TaMnIr2 in Pmmm, +1.5% biaxial strain in the (001) plane / PBEsol (remark: not the ground state) / magnetic moment: 0.00 μ_B/atom
TiNiCo6 in P4/mmm, 33% unlike-species pairs, P4/mmm ordering / r2SCAN (remark: doubtful) / magnetic moment: 1.14 μ_B/atom
Ti2CrCN2 in Fmm2, at a pressure of 4 GPa / HSE06 / magnetic moment: 0.00 μ_B/atom
Ba3NiO4 in R-3c, -0.5% biaxial strain in the (0001) plane / HSE06 / magnetic moment: 0.25 μ_B/atom
MnPd6In in Cmmm / r2SCAN / magnetic moment: 0.63 μ_B/atom
MnFe6 in C2/m, +3% uniaxial strain along [010], other dimensions held / r2SCAN (remark: not the ground state; doubtful: it relaxed to a cell whose proportions differ from the given one's by over 8%) / magnetic moment: 2.92 μ_B/atom
Cr7Ni in Im-3m / TASK (remark: doubtful) / magnetic moment: 0.51 μ_B/atom
Pd2CoSn in F-43m / PBEsol / magnetic moment: 0.31 μ_B/atom
RhCo3Ag3Au in P-4m2 / BEEF-vdW / magnetic moment: 0.76 μ_B/atom
cubic Laves phase PuRu2 / SOGGA / magnetic moment: 1.34 μ_B/atom
MnAl in P4/mmm / PBEsol / magnetic moment: 1.14 μ_B/atom
Co2Cu5Ni5 in C2/m, constrained to the Co2Pt5Ni5 lattice / PBEsol / magnetic moment: 0.49 μ_B/atom
Dy2BiO2 in I4/mmm, at a pressure of 2.5 GPa / PBEsol / magnetic moment: 1.97 μ_B/atom
CoCu3 in I4/mmm / r2SCAN / magnetic moment: 0.46 μ_B/atom
CdGd3O in R-3m / HSE06 / magnetic moment: 0.00 μ_B/atom
CsFeO6I in P312, at a pressure of 5 GPa / PBEsol+U / magnetic moment: 0.44 μ_B/atom
Sc3Cu4 in I4/mmm, biaxial ε∥ = +0.8%, (001) plane / r²SCAN+rVV10 / magnetic moment: 0.15 μ_B/atom
CrTe2 in C2/m, UUD spin structure / mBEEF / magnetic moment: 0.29 μ_B/atom; vs experimental value: CrTe2 (P-3m1): saturation moment per atom = 0.5667 μB
PdCoSn in P4/nmm / PBEsol+SOC / magnetic moment: 0.29 μ_B/atom
RbNiF6 in R-3m / optPBE-vdW / magnetic moment: 0.12 μ_B/atom
NbV2CrN4 in Cmmm / r2SCAN / magnetic moment: 0.73 μ_B/atom
KV2S2O in P4/mmm, -0.8% biaxial strain in the (001) plane / r2SCAN / magnetic moment: 0.00 μ_B/atom
URhSn5 in P4/mmm / LDA / magnetic moment: 0.31 μ_B/atom
VCdBr4 in C2/m, UUD spin structure / PBEsol+SOC / magnetic moment: 0.17 μ_B/atom